Calculated properties

- KAgS [Pnma]: PBE cell volume per atom 33.2 Å³/atom
- Lu2GeO5 [Cmc2_1]: HSE06 cell volume per atom 13.1 Å³/atom
- Ti2MoN3 [P-62m]: r2SCAN cell volume per atom 9.7 Å³/atom
- HgHfSe2 [R-3m]: r2SCAN+rVV10 cell volume per atom 26.8 Å³/atom
- NaCl-type SrN: r2SCAN cell volume per atom 19.2 Å³/atom
- ZrTa2Si [I4_1/amd]: PBE cell volume per atom 18.4 Å³/atom
- CuHf3Se6 [P-31m]: r2SCAN cell volume per atom 22.6 Å³/atom
- Zr2OCl [P-3m1]: r2SCAN+rVV10 cell volume per atom 18.8 Å³/atom
- CuMnInTe3 [Cm]: r2SCAN cell volume per atom 30.6 Å³/atom
- U2CAs [R-3m]: r2SCAN cell volume per atom 20.2 Å³/atom
- Cs3NiO2(CO3) [P-1]: r2SCAN+U cell volume per atom 22.8 Å³/atom
- Na2WTcO6 [P2_1/m]: r2SCAN cell volume per atom 11.2 Å³/atom
- LiBiO2 [C2/c]: r2SCAN cell volume per atom 16.9 Å³/atom; vs measured: LiBiO2 (Ibam): volume = 14.51 Å³/atom (diffraction)
- Cs2SbCl6 [I4_1/amd]: HSEsol cell volume per atom 31.8 Å³/atom
- LiFeZnP2 [Pccm]: r2SCAN cell volume per atom 17.7 Å³/atom
- Hf3Ti2Ga3 [P6_3/mcm]: r2SCAN cell volume per atom 18.1 Å³/atom